Simulation summary

Crystal & Space group & Case & Theory & Remark & Top optical phonon [cm⁻¹] & lab value \\
\hline
Rh2O3(II)-type In2O3 & - & -1.5% isotropic strain within the (010) plane & HSE & without LO-TO splitting & 644 & unstrained In2O3 (cubic bixbyite, Ia-3): highest zone-centre phonon 636.2 cm⁻¹ (single crystal, 10 K, Raman spectroscopy) \\
3C-AlN & - & - & GGA-PBEsol & without LO-TO splitting & 651 & AlN (F-43m): highest zone-centre phonon 646 cm⁻¹ (film, infrared spectroscopic ellipsometry) \\
NaZnSH & R-3m & on the lattice of NaZnSeH & r²SCAN & without LO-TO splitting & 1612 & - \\
Ir2PdCd3 & Cmmm & - & HSE & without LO-TO splitting & 192 & - \\
Al1 Ca2 Si1 & Cmcm & - & PET-OMAD-S (machine-learned potential) & without LO-TO splitting & 358 & - \\
O3 Sn1 Sr1 & C2/m & - & GGA-PBEsol & without LO-TO splitting & 683 & - \\
In1 Mn2 O6 Sb1 & R3 & - & PET-OMat-S (machine-learned potential) & not the ground state; without LO-TO splitting & 637 & - \\
Ag2 Au2 O4 Pb1 Sn1 & C2 & - & r²SCAN & without LO-TO splitting & 553 & - \\
Ta2Pb & I4/mmm & - & HSE & without LO-TO splitting & 165 & - \\
A15 V3Au & - & biaxially strained by +2.4% in the (001) plane, cell otherwise fixed & HSE & without LO-TO splitting & 263 & - \\
Rb3TeF & Pm-3m & +1% biaxial strain in the (001) plane & HSE & without LO-TO splitting & 183 & - \\
Mg1 Pb3 Sn1 Te5 & R3m & - & r²SCAN & without LO-TO splitting & 199 & - \\